Within r2SCAN, As1 Ga3 In1 Sb3 [Amm2] (remark: doubtful) is found to have an extinction coefficient at 589 nm of 1.390.
Nb2 S5 Se3 V2 [Pm] (ferromagnetic) was studied in rev-vdW-DF2, where its formation energy equals -0.98 eV/atom.
Within LDA, silicon(IV) chloride [I-43m] (under 0.5 GPa) is found to have a hole mass (harmonic mean over directions) of 2.164 m_e.
Within MACE-MPA-0 (machine-learned potential), CrFe2Te4 [C2/m] is found to have a volume of 22.1 Å³/atom.
Cd2 Fe3 Sn1 [P4/mmm] was studied in PBEsol+DMFT, where its largest lasting moment of a d shell in the paramagnet equals 2.346 μB and its largest instantaneous moment of a d shell equals 2.563 μB.
La12PdAuIn4 [P-62m] was studied in optPBE-vdW, where its volume equals 32.3 Å³/atom.
U2RhC2 [I4/mmm] was studied in r2SCAN (remark: doubtful), where its lowest optical phonon at the zone centre (negative if imaginary) equals 95.41 cm⁻¹.
Cl1 Ho1 S1 [Pmmn] (uniaxially strained by +0.75% along [001]) was studied in rev-vdW-DF2, where its lattice constant a equals 4.010 Å, its lattice constant b equals 5.325 Å, its lattice constant c equals 7.396 Å, its density equals 4.888 g/cm³, its mean distance to the nearest neighbour equals 2.671 Å and its shortest distance from Ho to its first shell of neighbours equals 2.654 Å.
niobium(IV) telluride [Pa-3] was studied in PET-MAD-S 1.6 (machine-learned potential) (remark: doubtful: it includes the strain energy of another functional's geometry), where its formation energy equals -0.19 eV/atom.
Au1 Ru1 Sc2 [P4_2/mmc] was studied in r2SCAN, where its formation energy equals -0.78 eV/atom.
Within HSE06, titanite-type CaGe2O5 [C2/c] (+2.4% biaxial strain in the (100) plane) is found to have a computed smallest direct gap of 4.085 eV.
Within EAM (force field), L12 TaCo3 is found to have a volume of 12.3 Å³/atom. In the lab, TaCo3 (Pm-3m) shows a volume of 12.36 Å³/atom (diffraction).